DFT results

According to DFT (PBEsol), Sc₂ZnPb (#123) (uniaxial strain ∥ [100]: +3%) has a lattice constant c of 6.754 Å, a density of 7.301 g/cm³, a mean distance to the nearest neighbour of 2.954 Å, a shortest distance from Zn to its first shell of neighbours of 2.913 Å, a longest distance from Zn to its first shell of neighbours of 2.913 Å and a mean transverse strain of -1.432 %.
According to DFT (PBEsol), AgCuIn (Imma) (remark: doubtful) has a lattice constant c of 7.352 Å.
At the DFT-LDA level, SnGe₃O₈ (#12) (uniaxial strain ∥ [001]: +0.5%) shows a lattice constant c of 4.507 Å, a mean distance to the nearest neighbour of 1.895 Å, a shortest distance from Sn to its first shell of neighbours of 2.011 Å and a longest distance from Sn to its first shell of neighbours of 2.026 Å.
At the r2SCAN meta-GGA level, calcite-type MnCO₃ ((101̄0) plane strained biaxially by -1%) shows a lattice constant c of 15.36 Å, a density of 3.783 g/cm³, a mean distance to the nearest neighbour of 1.466 Å, a shortest distance from O to its first shell of neighbours of 1.290 Å, a longest distance from O to its first shell of neighbours of 1.291 Å and a strain normal to the (10-10) plane of 0.861 %. When unstrained MnCO3 (hexagonal, R-3c) is measured, the density is 3.7 g/cm³ (298 K). When unstrained MnCO3 (rhodochrosite, R-3c) is measured, a = 4.768, c = 15.635 Å (single crystal, X-ray diffraction).
According to r2SCAN meta-GGA, 33R-SiC (R3m) (-1.5% uniaxial strain along [11-20]) has a lattice constant c of 83.15 Å, a density of 3.261 g/cm³, a mean distance to the nearest neighbour of 1.872 Å, a shortest distance from C to its first shell of neighbours of 1.871 Å, a longest distance from C to its first shell of neighbours of 1.892 Å and a mean transverse strain of 0.199 %. Experiment gives unstrained SiC (33R, R3m) a = 3.073, c = 82.96 Å. Experiment gives unstrained SiC (4-layer polytype, P63mc) a density of 3.19 g/cm³ (ceramic, sintered, mixed 4H/6H, powder with 0.22 wt% O).
According to r2SCAN meta-GGA, Sc₃GaO₆ (#146) ((112̄0) plane strained biaxially by -3%) has a lattice constant c of 13.64 Å, a density of 4.599 g/cm³, a mean distance to the nearest neighbour of 1.991 Å, a shortest distance from Sc to its first shell of neighbours of 2.016 Å, a longest distance from Sc to its first shell of neighbours of 2.220 Å and a strain normal to the (11-20) plane of 2.573 %.
According to DFT (PBE), AlBN₂ (#115) ((100) plane strained biaxially by +1%) has a lattice constant c of 4.183 Å, a density of 3.280 g/cm³, a mean distance to the nearest neighbour of 1.709 Å, a shortest distance from N to its first shell of neighbours of 1.654 Å, a longest distance from N to its first shell of neighbours of 1.865 Å and a strain normal to the (100) plane of -0.351 %.
At the DFT (PBEsol) level, In₂GaScN₄ (#82) ((100) plane strained biaxially by +2.4%) shows a lattice constant c of 9.907 Å, a density of 5.841 g/cm³, a mean distance to the nearest neighbour of 2.037 Å, a shortest distance from In to its first shell of neighbours of 2.165 Å, a longest distance from In to its first shell of neighbours of 2.180 Å and a strain normal to the (100) plane of -3.442 %.
At the DFT-LDA level, Tl₅Bi₃ (#140) (uniaxial strain ∥ [100]: +0.75%) shows a lattice constant c of 13.86 Å, a density of 11.74 g/cm³, a mean distance to the nearest neighbour of 3.234 Å, a shortest distance from Tl to its first shell of neighbours of 3.169 Å, a longest distance from Tl to its first shell of neighbours of 3.875 Å and a mean transverse strain of -0.334 %.
At the PBE+D3(BJ) level, 1T-NiTe₂ (#164) ((101̄0) plane strained biaxially by -0.75%) shows a lattice constant c of 5.083 Å, a density of 8.057 g/cm³, a mean distance to the nearest neighbour of 2.570 Å, a shortest distance from Te to its first shell of neighbours of 2.570 Å, a longest distance from Te to its first shell of neighbours of 2.575 Å and a strain normal to the (10-10) plane of 0.602 %. Measurements on unstrained NiTe2 (C6, P-3m1) find a = 3.86, c = 5.28 Å. Measurements on unstrained NiTe2 (melonite, P-3m1) find a density of 7.575 g/cm³ (X-ray density).
According to DFT (PBE), Pb5S2Se3 (R-3m) (+1% uniaxial strain along [11-20]) has a lattice constant c of 52.92 Å, a density of 7.671 g/cm³, a mean distance to the nearest neighbour of 3.054 Å, a shortest distance from Pb to its first shell of neighbours of 3.014 Å, a longest distance from Pb to its first shell of neighbours of 3.104 Å and a mean transverse strain of -0.305 %.
According to DFT (PBEsol), MnCo₄Ni₃ (#115) ((100) plane strained biaxially by -1.5%) has a lattice constant c of 6.801 Å, a density of 9.262 g/cm³, a mean distance to the nearest neighbour of 2.398 Å, a shortest distance from Mn to its first shell of neighbours of 2.441 Å, a longest distance from Mn to its first shell of neighbours of 2.516 Å and a strain normal to the (100) plane of 1.656 %.
At the DFT (PBEsol) level, GeS (#160) ((0001) plane strained biaxially by -3%) (remark: doubtful) shows a lattice constant c of 9.695 Å, a longest distance from S to its first shell of neighbours of 2.800 Å and a strain normal to the (0001) plane of 3.159 %.
At the DFT (PBEsol) level, Chevrel-phase NaMo₆Se₈ ((101̄0) plane strained biaxially by +3%) shows a lattice constant c of 12.07 Å, a density of 6.545 g/cm³, a mean distance to the nearest neighbour of 2.557 Å, a shortest distance from Se to its first shell of neighbours of 2.493 Å, a longest distance from Se to its first shell of neighbours of 2.917 Å and a strain normal to the (10-10) plane of -3.094 %. Experiment gives unstrained NaMo6Se8 (R-3) a = 9.572, c = 11.716 Å (300 K, diffraction).
At the DFT (PBE) level, FePtSb (#189) (at 6 gigapascals) shows a lattice constant c of 2.973 Å, a density of 12.69 g/cm³, a mean distance to the nearest neighbour of 2.667 Å, a shortest distance from Sb to its first shell of neighbours of 2.621 Å, a longest distance from Sb to its first shell of neighbours of 2.973 Å and a change in volume of -4.788 %.
According to DFT (PBE), KTiS₂ (#166) ((112̄0) plane strained biaxially by +3%) has a lattice constant c of 22.54 Å, a density of 2.836 g/cm³, a mean distance to the nearest neighbour of 2.685 Å, a shortest distance from S to its first shell of neighbours of 2.523 Å, a longest distance from S to its first shell of neighbours of 2.576 Å and a strain normal to the (11-20) plane of -1.408 %.
At the r2SCAN meta-GGA level, In2NP (P3m1) (-0.8% biaxial strain in the (10-10) plane) shows a lattice constant c of 6.326 Å, a density of 5.640 g/cm³, a mean distance to the nearest neighbour of 2.268 Å, a shortest distance from N to its first shell of neighbours of 2.166 Å, a longest distance from N to its first shell of neighbours of 2.301 Å and a strain normal to the (10-10) plane of 0.743 %.
At the DFT (PBEsol) level, ScAlN₂ (#123) ((100) plane strained biaxially by +2.4%) shows a lattice constant c of 4.418 Å, a density of 4.013 g/cm³, a mean distance to the nearest neighbour of 2.164 Å, a shortest distance from Al to its first shell of neighbours of 2.164 Å, a longest distance from Al to its first shell of neighbours of 2.209 Å and a strain normal to the (100) plane of -0.875 %.
According to DFT (PBE), CaZnPI (#160) (remark: doubtful) has a lattice constant c of 23.52 Å.
At the DFT (PBE) level, In₂Al₅ (#166) (uniaxial strain ∥ [112̄0]: +2.4%) shows a lattice constant c of 51.06 Å, a density of 4.329 g/cm³, a mean distance to the nearest neighbour of 2.883 Å, a shortest distance from In to its first shell of neighbours of 3.050 Å, a longest distance from In to its first shell of neighbours of 3.341 Å and a mean transverse strain of -0.742 %.
At the DFT (PBEsol) level, GaBAs2 (R3m) (+2% biaxial strain in the (10-10) plane) shows a lattice constant c of 18.85 Å, a density of 5.118 g/cm³, a mean distance to the nearest neighbour of 2.191 Å, a shortest distance from B to its first shell of neighbours of 2.089 Å, a longest distance from B to its first shell of neighbours of 2.255 Å and a strain normal to the (10-10) plane of -1.107 %.
According to r2SCAN meta-GGA, alpha-NbPd₃ ((100) plane strained biaxially by +2.4%) has a lattice constant c of 8.222 Å, a density of 11.00 g/cm³, a mean distance to the nearest neighbour of 2.754 Å, a shortest distance from Pd to its first shell of neighbours of 2.754 Å, a longest distance from Pd to its first shell of neighbours of 2.882 Å and a strain normal to the (100) plane of -3.033 %. Experiment gives unstrained NbPd3 (I4/mmm) a = 3.87, c = 7.96 Å (diffraction).
According to DFT (PBE), Hg (#139) has a lattice constant c of 3.776 Å and a shortest distance from Hg to another atom of 3.340 Å.
According to DFT (PBEsol), BaSrTi₂O₆ (#123) ((100) plane strained biaxially by +1.2%) has a lattice constant c of 7.960 Å, a density of 5.590 g/cm³, a mean distance to the nearest neighbour of 2.131 Å, a shortest distance from Ti to its first shell of neighbours of 1.953 Å, a longest distance from Ti to its first shell of neighbours of 2.027 Å and a strain normal to the (100) plane of -0.753 %.
According to DFT (PBEsol), Ba₃ZrTi₂O₉ (#123) ((100) plane strained biaxially by +3%) has a lattice constant c of 12.44 Å, a density of 5.950 g/cm³, a mean distance to the nearest neighbour of 2.178 Å, a shortest distance from Ba to its first shell of neighbours of 2.812 Å, a longest distance from Ba to its first shell of neighbours of 3.042 Å and a strain normal to the (100) plane of -1.670 %.
According to DFT (PBEsol), Na₂Zn₂CSe (#99) (remark: doubtful) has a lattice constant c of 7.048 Å and a longest distance from Na to its first shell of neighbours of 3.047 Å.
According to DFT (PBE), Cd₂InGaO₅ (#194) ((101̄0) plane strained biaxially by -0.8%) has a lattice constant c of 24.06 Å, a density of 6.419 g/cm³, a mean distance to the nearest neighbour of 2.097 Å, a shortest distance from O to its first shell of neighbours of 1.949 Å, a longest distance from O to its first shell of neighbours of 2.278 Å and a strain normal to the (10-10) plane of 1.030 %.
According to DFT (PBE), YScO3 (P63/mmc) (+2.4% biaxial strain in the (10-10) plane) has a lattice constant c of 12.66 Å, a density of 4.300 g/cm³, a mean distance to the nearest neighbour of 2.122 Å, a shortest distance from O to its first shell of neighbours of 2.052 Å, a longest distance from O to its first shell of neighbours of 2.337 Å and a strain normal to the (10-10) plane of -2.145 %. Measurements on unstrained YScO3 (perovskite, Pnma) find a density of 4.931 g/cm³ (from unit-cell volume).
At the rev-vdW-DF2 level, Pb₂Ga₂Te₅ (#164) ((112̄0) plane strained biaxially by -2%) shows a lattice constant c of 16.51 Å, a density of 7.402 g/cm³, a mean distance to the nearest neighbour of 2.961 Å, a shortest distance from Te to its first shell of neighbours of 2.834 Å, a longest distance from Te to its first shell of neighbours of 3.220 Å and a strain normal to the (11-20) plane of 3.285 %.
According to DFT (PBEsol), Co2Ni2Al3 (R-3m) (+2.4% biaxial strain in the (0001) plane) (remark: doubtful) has a lattice constant c of 40.81 Å, a density of 6.062 g/cm³, a mean distance to the nearest neighbour of 2.421 Å, a shortest distance from Co to its first shell of neighbours of 2.401 Å and a strain normal to the (0001) plane of -2.210 %.
According to DFT (PBEsol), RhCo (#187) ((101̄0) plane strained biaxially by -1.2%) has a lattice constant c of 4.088 Å, a density of 11.10 g/cm³, a mean distance to the nearest neighbour of 2.541 Å, a shortest distance from Rh to its first shell of neighbours of 2.541 Å, a longest distance from Rh to its first shell of neighbours of 2.629 Å and a strain normal to the (10-10) plane of 0.879 %.
According to DFT (PBEsol), Hg₂AsI (#160) (remark: doubtful) has a lattice constant c of 22.86 Å.